Calculated properties

[optB88-vdW] orthorhombic Y2NiP (yttrium nickel phosphide) (Amm2, no. 38): electronic density of states near the Fermi level (within about 0.2 eV) = 0.844 states/eV per atom, average v_F = 2.269 10⁵ m/s, intraband plasma frequency ω_p (isotropic average) = 2.724 eV, product of resistivity and electron mean free path, averaged over directions = 20.29 10⁻¹⁶ Ω m²
[r²SCAN+D3(BJ)] trigonal TaZr2Se6 (tantalum zirconium selenide) (P-3m1, no. 164): electronic density of states near the Fermi level (within about 0.2 eV) = 0.321 states/eV per atom
[r²SCAN+D3(BJ)-ATM+SOC] Sr2AuAl (R3m): electronic density of states near the Fermi level (within about 0.2 eV) = 0.771 states/eV per atom, average v_F = 3.831 10⁵ m/s
[rVV10] MoVS3Te (P3m1): electronic density of states near the Fermi level (within about 0.2 eV) = 0.266 states/eV per atom, spin polarization near the Fermi level = -56.09 %, shear modulus (VRH average) = 26.08 GPa, modulus of elasticity (Hill average) = 66.62 GPa, second-order elastic constant C11 = 156.2 GPa, second-order elastic constant C12 = 49.47 GPa
[DFT-PBEsol] cubic Cs2KAuF6 (cesium potassium gold fluoride) (Fm-3m, no. 225) (remark: doubtful: a missing or small moment may come from starting with too little spin, or none): electronic density of states near the Fermi level (within about 0.2 eV) = 1.036 states/eV per atom
[DFT-PBEsol] Heusler InPd2Mn, under an applied pressure of 2.5 GPa: electronic density of states near the Fermi level (within about 0.2 eV) = 0.473 states/eV per atom, average v_F = 6.893 10⁵ m/s, spin polarization near the Fermi level = -22.50 %, largest atomic spin magnetic moment = 3.828 μB; vs experiment: InPd2Mn (Fm-3m) at ambient pressure: ordered moment = 4.3 μB (powder, for Mn, neutron diffraction)
[hybrid DFT (HSE06)] tetragonal HfAlC2 (hafnium aluminum carbide) (P4/mmm, no. 123): electronic density of states near the Fermi level (within about 0.2 eV) = 0.508 states/eV per atom, average v_F = 4.773 10⁵ m/s
[r²SCAN+SOC] monoclinic ordered Pb2Si0.5Ge2.5 (Cm, no. 8): electronic density of states near the Fermi level (within about 0.2 eV) = 0.104 states/eV per atom
[DFT (r2SCAN)] ZrRhAg2 (I4/mmm): electronic density of states near the Fermi level (within about 0.2 eV) = 0.262 states/eV per atom, average v_F = 6.276 10⁵ m/s, intraband plasma frequency ω_p (isotropic average) = 4.419 eV, ab-plane unscreened plasma frequency = 4.970 eV, bare c-axis plasma frequency ω_p,c = 3.031 eV, product of resistivity and electron mean free path, averaged over directions = 18.95 10⁻¹⁶ Ω m²
[r²SCAN+SOC] BaMg4Sn2Si (P4/mmm), on the lattice of BaMg4Ge2Si: electronic density of states near the Fermi level (within about 0.2 eV) = 0.165 states/eV per atom
[DFT-PBEsol] tetragonal intermetallic CoPtNiAl3 (P4mm, no. 99): electronic density of states near the Fermi level (within about 0.2 eV) = 0.489 states/eV per atom, shear modulus (VRH average) = 74.46 GPa, modulus of elasticity (Hill average) = 197.6 GPa, second-order elastic constant C11 = 262.3 GPa, second-order elastic constant C12 = 138.0 GPa, second-order elastic constant C13 = 171.0 GPa
[GAM] BaScPdCd (R3m) (remark: doubtful: it relaxed to a cell whose proportions differ from the given one's by over 8%): electronic density of states near the Fermi level (within about 0.2 eV) = 1.108 states/eV per atom, average v_F = 2.607 10⁵ m/s